DFT results

With GGA-PBE, we obtain for ZrTaSiPt in Pmmm (at 12 GPa) a unit-cell edge length a of 3.996 angstrom, a b-axis lattice constant of 4.014 angstrom, a unit cell dimension c of 8.012 angstrom, a volumetric mass density of 12.80 g/cm3, a ⟨d_NN⟩ of 2.829 angstrom and an average distance from the Pt site to its 12 nearest neighbors of 2.832 angstrom.
Calculations on VNb2TaO8 in Cmm2 (-0.5% biaxial strain in the (001) plane) with r²SCAN yield a unit-cell edge length a of 6.668 angstrom, a b-axis lattice constant of 6.729 angstrom, a unit cell dimension c of 6.155 angstrom, a volumetric mass density of 6.563 g/cm3, a ⟨d_NN⟩ of 1.992 angstrom and a shortest bond length from V to its first coordination sphere of 2.019 angstrom.
Calculations on ZrTi3O8 in P2 (at 5 GPa) with GGA-PBEsol yield a unit-cell edge length a of 4.647 angstrom, a b-axis lattice constant of 5.462 angstrom, a unit cell dimension c of 4.919 angstrom, a volumetric mass density of 4.828 g/cm3, a ⟨d_NN⟩ of 1.878 angstrom and a shortest bond length from Zr to its first coordination sphere of 2.000 angstrom.
Calculations on orthorhombic Fe2MnNi9 in No. 65 (at 6 GPa) with GGA-PBEsol yield a unit-cell edge length a of 4.905 angstrom, a b-axis lattice constant of 14.71 angstrom, a unit cell dimension c of 3.465 angstrom, a volumetric mass density of 9.232 g/cm3, a ⟨d_NN⟩ of 2.437 angstrom and a shortest bond length from Mn to its first coordination sphere of 2.452 angstrom.
Calculations on tetragonal Cu6NiPt in No. 123 (+3% biaxial strain in the (001) plane) with GGA-PBE yield a unit-cell edge length a of 3.792 angstrom, a unit cell dimension c of 6.927 angstrom, a volumetric mass density of 10.59 g/cm3, a ⟨d_NN⟩ of 2.542 angstrom, a shortest bond length from Cu to its first coordination sphere of 2.515 angstrom and a d_max from Cu to its first coordination shell of 2.681 angstrom.
In experiments on FeAs (Pnma), a = 5.439, b = 3.373, c = 6.028 Å (diffraction, on the paper's own axes) and the density is 7.83 g/cm³ (298 K). With GGA-PBEsol, we obtain for MnP-type iron arsenide a unit-cell edge length a of 5.382 angstrom, a b-axis lattice constant of 3.219 angstrom, a unit cell dimension c of 5.960 angstrom, a volumetric mass density of 8.410 g/cm3, a ⟨d_NN⟩ of 2.304 angstrom and a shortest bond length from As to its first coordination sphere of 2.304 angstrom.
Calculations on a sheet of HfPTe2Ti with GGA-PBE yield a unit-cell edge length a of 3.732 angstrom, a b-axis lattice constant of 6.477 angstrom, a ⟨d_NN⟩ of 2.662 angstrom and a vertical distance between the top and bottom atoms of 6.545 angstrom.
Calculations on tetragonal Fe2MnNi3 in No. 123 (+0.5% biaxial strain in the (001) plane) with GGA-PBEsol yield a unit-cell edge length a of 2.465 angstrom, a unit cell dimension c of 10.65 angstrom, a volumetric mass density of 8.795 g/cm3, a ⟨d_NN⟩ of 2.465 angstrom, a shortest bond length from Fe to its first coordination sphere of 2.465 angstrom and a d_max from Fe to its first coordination shell of 2.507 angstrom.
With r2SCAN+D3(BJ), we obtain for ZnSiN2 in P-6m2 (at 6 GPa) a unit-cell edge length a of 3.098 angstrom, a unit cell dimension c of 5.234 angstrom, a volumetric mass density of 4.637 g/cm3, a ⟨d_NN⟩ of 1.789 angstrom, a shortest bond length from N to its first coordination sphere of 1.789 angstrom and a d_max from N to its first coordination shell of 1.789 angstrom.
In the lab, unstrained MgTiO3 (hexagonal, R-3) shows a density of 3.85 g/cm³ (298 K). With GGA-PBE, we obtain for monoclinic MgTiO3 (magnesium titanate) in No. 12 (+1% biaxial strain in the (001) plane) a unit-cell edge length a of 12.72 angstrom, a b-axis lattice constant of 3.084 angstrom, a unit cell dimension c of 6.088 angstrom, a volumetric mass density of 3.468 g/cm3, a ⟨d_NN⟩ of 1.907 angstrom and a shortest bond length from Mg to its first coordination sphere of 1.949 angstrom.
With GGA-PBEsol, we obtain for rhombohedral InNbS4 in No. 166 (at 5 GPa) a unit-cell edge length a of 4.252 angstrom, a unit cell dimension c of 21.53 angstrom, a volumetric mass density of 4.965 g/cm3, a ⟨d_NN⟩ of 2.512 angstrom, a shortest bond length from In to its first coordination sphere of 2.701 angstrom and a d_max from In to its first coordination shell of 2.701 angstrom.
Calculations on monoclinic CoFeMnNi in No. 10 with GGA-PBE yield a unit-cell edge length a of 4.360 angstrom, a b-axis lattice constant of 2.473 angstrom, a unit cell dimension c of 4.362 angstrom, a volumetric mass density of 8.581 g/cm3, a ⟨d_NN⟩ of 2.473 angstrom and a β (conventional cell) of 110.0 deg.
Calculations on rhombohedral ordered InP0.2As0.6Sb0.2 in No. 160 with GGA-PBEsol yield a unit-cell edge length a of 4.335 angstrom, a unit cell dimension c of 53.19 angstrom, a volumetric mass density of 5.477 g/cm3 and a ⟨d_NN⟩ of 2.626 angstrom.
Calculations on tetragonal ordered Mg0.5Cd0.5PbO2 in No. 99 with rev-vdW-DF2 yield a unit-cell edge length a of 4.108 angstrom, a unit cell dimension c of 8.396 angstrom, a volumetric mass density of 7.209 g/cm3, a ⟨d_NN⟩ of 2.190 angstrom, a shortest bond length from Cd to its first coordination sphere of 2.186 angstrom and a d_max from Cd to its first coordination shell of 2.186 angstrom.
With GGA-PBE, we obtain for monoclinic ordered VTa0.5Nb0.5O4 in No. 12 a unit-cell edge length a of 9.442 angstrom, a b-axis lattice constant of 6.041 angstrom, a unit cell dimension c of 4.721 angstrom, a volumetric mass density of 6.214 g/cm3, a ⟨d_NN⟩ of 2.002 angstrom and a β (conventional cell) of 90.98 deg.
In the lab, unstrained FeNi (tetrataenite, P4/mmm) shows a density of 8.275 g/cm³ (calculated from cell). With GGA-PBE, we obtain for tetragonal FeNi in No. 129 (+1% biaxial strain in the (110) plane) a unit-cell edge length a of 2.490 angstrom, a unit cell dimension c of 7.345 angstrom, a volumetric mass density of 8.358 g/cm3, a ⟨d_NN⟩ of 2.490 angstrom, a shortest bond length from Fe to its first coordination sphere of 2.490 angstrom and a d_max from Fe to its first coordination shell of 2.630 angstrom.